First-principles data

Calculations on InAl5As6 [P3m1] with DFT (PBEsol) yield a lattice parameter a of 4.064 Å, a lattice constant c of 19.92 Å, a ρ_calc of 4.075 g/cm³ and a mean distance to the closest neighbouring atom of 2.468 Å. Calculations on GdGa3O6 [Cm] (on the lattice of InGa3O6) with DFT (PBEsol) yield a m_h* (harmonic average over directions) of 1.294 m_e and a largest single-site spin moment (m_max) of 6.765 μB. Calculations on InBN2 [P3m1] with vdW-DF-C09 yield a volume of 11 Å³ per atom. With DFT (PBE), we obtain for monoclinic hafnium oxide [P2_1/c] (+2% strain along [010], no Poisson relaxation) an energy difference ΔE with respect to the unstrained lattice of 5.289 meV/atom and an applied uniaxial stress (σ > 0 for tension) of 7.320 GPa. Calculations on CoPt [Pmma] with MACE-MPA-0 (machine-learned potential) (remark: without LO-TO splitting) yield a highest Γ-point phonon frequency of 211 1/cm. Calculations on CSi3 [Pmma] with DFT (PBE) yield a ρ_calc of 2.534 g/cm³, a mean distance to the closest neighbouring atom of 2.118 Å, a lattice parameter a of 3.698 Å, a b of 3.351 Å, a lattice constant c of 10.18 Å and an average distance from the C site to its 4 nearest neighbors of 1.997 Å. With DFT (PBEsol), we obtain for cubic perovskite calcium stannate a ρ_calc of 5.306 g/cm³, a mean distance to the closest neighbouring atom of 2.174 Å, a lattice parameter a of 4.015 Å and an average distance from the Ca site to its 12 nearest neighbors of 2.839 Å. Experimentally, it has a = 3.8 Å (diffraction). Experimentally, CaSnO3 (perovskite type, Pnma) has a density of 5.572 g/cm³ (X-ray cell volume). Calculations on antimony trisulfide [C2/m] ((001)-plane biaxial strain: +1.5%) with PBE+D3(BJ) (remark: doubtful) yield an ε_s of 52. Measurements on unstrained Sb2S3 (stibnite, Pnma) find a static permittivity of 180 (along c, 298 K, eps33, at 1 kHz).